DFT results

We ran SevenNet-0 (machine-learned potential) on In2SSe2 in Cm, monoclinic and found that its bulk elastic modulus is 16 GPa.
In experiments on CuInTe2 (I-42d), the bulk modulus is 36 GPa. We ran PET-MAD-S 1.6 (machine-learned potential) on CuInTe2 in Pmn2_1, orthorhombic and found that its bulk elastic modulus is 45 GPa.
We ran PBEsol on Hf2N2Se in P6_3/mmc, hexagonal and found that its bulk elastic modulus is 169 GPa.
We ran HSE06 on Hf4InAl in P-6m2 and found that its bulk elastic modulus is 115 GPa.
We ran PBEsol on Li2YAlO4 in I-42m, tetragonal and found that its bulk elastic modulus is 114 GPa.
We ran PBEsol on Ru2PtNi in Pmm2, orthorhombic and found that its bulk elastic modulus is 300 GPa.
When Be2Zn2Te3S in Pm, monoclinic is calculated with SevenNet-l3i5+D3(BJ) (machine-learned potential), the bulk elastic modulus is 53 GPa.
We ran PET-OMAD-S (machine-learned potential) on Ti3Ir in Cmcm and found that its bulk elastic modulus is 157 GPa.